Computed values

In experiments on unstrained ZnKF3 (Pm-3m), the electronic permittivity is 2.17 (single crystal, infrared reflectivity at room temperature) and the refractive index is 1.53 (at 589 nm). According to PBEsol, cubic ZnKF3 (+1.2% biaxial strain in the (110) plane) has a wavenumber of the lowest-lying optical phonon at the Brillouin zone centre (negative if imaginary) of 108.2 1/cm, an average electronic part of the relative permittivity of 2.401 and a zero-frequency electronic refractive index (directional average) of 1.549.
According to PET-OMAD-S (machine-learned potential), Pt6GeSi2 (space group Cmcm) has a formation energy from the elements of -0.6 eV atom⁻¹.
At the MS0 level, Ta2Te3 (space group C2/m) (+1% biaxial strain in the (001) plane) shows a D(E) averaged from about 0.2 eV below to about 0.2 eV above EF of 0.379 states/eV per atom.
At the MACE-MPA-0 (machine-learned potential) level, Zn7Fe (space group Fm-3m) shows a formation energy from the elements of 0.0 eV atom⁻¹.
At the LDA level, Rh7Au (space group Fm-3m) (+2.4% uniaxial strain along [110]) shows a D(E) averaged from about 0.2 eV below to about 0.2 eV above EF of 1.714 states/eV per atom.
At the r²SCAN+D3(BJ) level, Zr3SSe3Te2 (space group P3m1) (+2.4% biaxial strain in the (0001) plane) shows a strain perpendicular to the (0001) plane of -1.349 %.
According to PBEsol+DMFT, NiPrSi (space group P4/nmm) has a maximum PM-phase persistent d-shell moment of 0.075 μ_B, a maximum instantaneous local moment of a d shell of 1.000 μ_B and a quasiparticle mass enhancement factor m*/mb of 1.133.
According to HSE12, Sr2CuZn2Sb3 (space group P63/mmc) (at 0.5 GPa) has a theoretical bandgap of 0.3 eV.
At the PBEsol+D3(BJ) level, BeHg2Te3 (space group P-3m1) shows a D(E) averaged from about 0.2 eV below to about 0.2 eV above EF of 0.466 states/eV per atom.
At the HSE06 level, AgRbF6 (space group R-3m) (remark: doubtful) shows a conduction-band effective mass of 3.13 m_0.
According to PBEsol+D3(BJ), C6H18SSi2 (space group C2/c) (at 6 GPa) has a theoretical bandgap of 4.8 eV.
At the PET-OMAD-S (machine-learned potential) level, AuNb4 (space group Fmmm) (-2.4% uniaxial strain along [001]) shows a V/N of 17 Å^3/atom.
According to RPA@r²SCAN, HgPt2Sc (space group P4/mmm) has a formation energy from the elements of -0.7 eV atom⁻¹.
At the MN15 level, Cd5ZnS2Te4 (space group Cm) (+3% biaxial strain in the (001) plane) shows a theoretical bandgap of 2.1 eV.
At the HISS level, V4O9 (space group Pnma) (+1% uniaxial strain along [010]) (remark: doubtful) shows a theoretical bandgap of 1.9 eV.
At the PBEsol level, Pt6PdTi (space group C2/m) shows a D(E) averaged from about 0.2 eV below to about 0.2 eV above EF of 1.028 states/eV per atom.
At the AM05 level, Co5USi3 (space group P4/mmm) (+0.75% biaxial strain in the (001) plane) shows a net magnetic moment μ of 0.6 μB/atom.
At the N12 level, GaRhLi2 (space group F-43m) (-1.2% biaxial strain in the (001) plane) (remark: doubtful: the differences between the cells may be largely numerical noise or rounding; without LO-TO splitting) shows a highest optical phonon frequency at Γ of 505 1/cm.
At the PBEsol level, MnSbS2Br (space group C2/m) (-2% biaxial strain in the (001) plane) shows a net magnetic moment μ of 1.0 μB/atom.
At the SevenNet-l3i5 (machine-learned potential) level, Al6ScBSb8 (space group P3m1) shows a GH of 14.59 GPa, an aggregate Young's modulus Y (VRH) of 39.92 GPa, an elastic constant C11 of 68.34 GPa, an elastic constant C12 of 37.38 GPa, an elastic constant C13 of 38.00 GPa and an elastic constant C33 of 94.68 GPa.
According to vdW-DF-C09, Ga3PdLa2 (space group Fmmm) (on the lattice of Sr2PdGa3) has a D(E) averaged from about 0.4 eV below to about 0.4 eV above EF of 0.877 states/eV per atom.
According to PBEsol, UAg2Si2 (space group P4/nmm) has a D(E) averaged from about 0.2 eV below to about 0.2 eV above EF of 1.665 states/eV per atom, a near-EF spin polarization of 74.78 % and a maximum spin magnetic moment on a single atom of 2.285 μ_B.
As measured, unstrained C14H8Hg2I4S6 (P-1) has a volume of 17.91 Å³/atom (100 K, diffraction). According to HSE06+D3, C14H8Hg2I4S6 (space group P-1) (+1.5% biaxial strain in the (001) plane) has a V/N of 19 Å^3/atom.
At the r2SCAN level, Y4SnTe4 (space group C2/m) (-1.5% biaxial strain in the (100) plane) shows a D(E) averaged from about 0.2 eV below to about 0.2 eV above EF of 0.084 states/eV per atom, an E(ε) − E(0) of 3.696 meV atom⁻¹ and a mean in-plane stress σ∥ (positive = tensile) of -1.173 GPa.
According to WC, Mn3VNb2 (space group P6_3/mmc) (spins parallel) (remark: doubtful) has a V/N of 13 Å^3/atom.
According to rVV10, MgMn2O8 (space group P-3m1) has a formation energy from the elements of -1.6 eV atom⁻¹.
According to PBEsol, PtCo4Fe (space group P6/mmm) (remark: without LO-TO splitting) has a highest optical phonon frequency at Γ of 304 1/cm.
According to RPA@r²SCAN, Al2Ni3PdTa2 (space group P3m1) has a formation energy from the elements of -0.4 eV atom⁻¹.
According to HSE06, MgNa4Si2Se6 (space group C2) (-1% uniaxial strain along [100]) has a V/N of 24 Å^3/atom.
At the EAM (force field) level, NiPtCoFe (space group Pmmm) (+0.5% uniaxial strain along [010]) shows an E(ε) − E(0) of 0.067 meV atom⁻¹ and a stress along the uniaxial loading direction (positive for tension) of 0.360 GPa.
According to OFR2, PtO (space group F-43m) has a D(E) averaged from about 0.2 eV below to about 0.2 eV above EF of 1.467 states/eV per atom, an average electron speed at the Fermi level of 3.020 10⁵ m/s and a relative energy E_rel (reference: P42/m structure) of 874.6 meV atom⁻¹.
According to r2SCAN, NiPtCoSi3 (space group Pmm2) (-2.4% uniaxial strain along [100]) has a unit-cell edge length a of 3.639 Å, a unit-cell edge length b of 3.818 Å, a cell length c of 5.826 Å, a density of 8.144 g/cm³, an average nearest-neighbor distance of 2.318 Å and a minimum distance from Si to its nearest neighbors of 2.236 Å.